Calculated properties

[SevenNet-0+D3(BJ) (machine-learned potential)] MgGeTi2O6 in R3, -1.5% biaxial strain in the (11-20) plane: V/N = 11 Å^3/atom
[PET-MAD-S 1.6 (machine-learned potential)] Si6Ge3CSn2 in Cm, -0.75% biaxial strain in the (001) plane: V/N = 21 Å^3/atom
[CHGNet 0.3.0 (machine-learned potential)] ordered Mo0.75W0.25Si2 in Immm, +1% biaxial strain in the (010) plane: V/N = 14 Å^3/atom
[Stillinger-Weber (force field)] ordered Cd0.5Zn0.5Se in P3m1: V/N = 25 Å^3/atom
[DFT (PBEsol)] ZrS in P63/mmc: V/N = 17 Å^3/atom [measured: ZrS (P4/nmm): volume 19.88 Å³/atom (diffraction)]
[PBE+U] ordered SnS0.5Te0.5 in P4/mmm: V/N = 29 Å^3/atom
[PBE+D3(BJ)] CaSe2 in I4/mmm, +2% uniaxial strain along [001]: V/N = 26 Å^3/atom
[GFN1-xTB (tight binding)] Ga5In2N7 in I-4m2, +1.6% biaxial strain in the (001) plane: V/N = 14 Å^3/atom
[DFT-LDA] wurtzite InSb in P63mc: V/N = 34 Å^3/atom [measured: InSb (F-43m): volume 33.85 Å³/atom (diffraction)]
[DFT (PBE)] ZrVSi2 in Cmmm: V/N = 15 Å^3/atom
[DFT (PBEsol)] Sb in P4/mmm: V/N = 29 Å^3/atom [measured: Sb (R-3m): volume 30.21 Å³/atom (299 K, diffraction)]
[LDA+U] WCrO6 in P4mm (remark: doubtful: it relaxed to a cell whose proportions differ from the given one's by over 8%): V/N = 13 Å^3/atom
[DFT (PBEsol)] TiHf2N2O in I4/mmm, at 16 GPa: V/N = 10 Å^3/atom
[r2SCAN meta-GGA] hexagonal close-packed palladium: V/N = 15 Å^3/atom [measured: Pd (Fm-3m): volume 14.75 Å³/atom (diffraction)]
[PET-OMAD-S (machine-learned potential)] GaIn3Cu4O8 in P2/m: V/N = 13 Å^3/atom
[PET-OMAD-S (machine-learned potential)] t-hafnium dioxide: V/N = 11 Å^3/atom [measured: HfO2 (P21/c): volume 11.53 Å³/atom (diffraction)]
[PET-OMat-S (machine-learned potential)] H2PbNi2As2O10 in C2/m (remark: not the ground state): V/N = 11 Å^3/atom
[rev-vdW-DF2] Pb4SnSe4Te in R3m, -2.25% biaxial strain in the (0001) plane: V/N = 29 Å^3/atom
[DFT (PBEsol)] cadmium metal (Cd) in I4/mmm: V/N = 21 Å^3/atom [measured: Cd (P63/mmc): volume 21.59 Å³/atom (diffraction)]
[DFT (PBEsol)] Al3As2P in P3m1: V/N = 22 Å^3/atom
[r2SCAN meta-GGA] CsCl-type FeV (remark: doubtful): V/N = 13 Å^3/atom [measured: volume 12.32 Å³/atom (diffraction)]
[DFT (PBE)] Pt3TiSi4 in Pm, at 4.5 GPa: V/N = 15 Å^3/atom
[DFT (PBEsol)] Sc4YN5 in C2/m, +1% biaxial strain in the (001) plane: V/N = 12 Å^3/atom
[DFT (PBE)] CrMo2W3N6 in C2/m, -1.2% biaxial strain in the (001) plane: V/N = 10 Å^3/atom
[DFT (PBE)] Nb3HfO8 in Immm, -3% biaxial strain in the (001) plane: V/N = 12 Å^3/atom
[DFT (PBE)] TaNiAl2 in I-4m2, -3% uniaxial strain along [001]: V/N = 15 Å^3/atom
[DFT (PBE)] AgNaH2S2 in Pccm: V/N = 21 Å^3/atom
[PBE+D3] Al2B2N3As in Pmm2: V/N = 14 Å^3/atom
[PET-MAD-S 1.6 (machine-learned potential)] WTa3C4 in C2/m, C2/m order with 46% unlike pairs: V/N = 11 Å^3/atom
[Stillinger-Weber (force field)] ordered Cd0.625Hg0.375Te in Pm, -1.5% biaxial strain in the (010) plane: V/N = 33 Å^3/atom
[revPBE] InAlN2 in P3m1, -0.5% biaxial strain in the (0001) plane: V/N = 13 Å^3/atom
[MACE-MPA-0 (machine-learned potential)] NiPtAsI in P3m1, at 6 GPa (remark: doubtful: it relaxed to a cell whose proportions differ from the given one's by over 8%): V/N = 19 Å^3/atom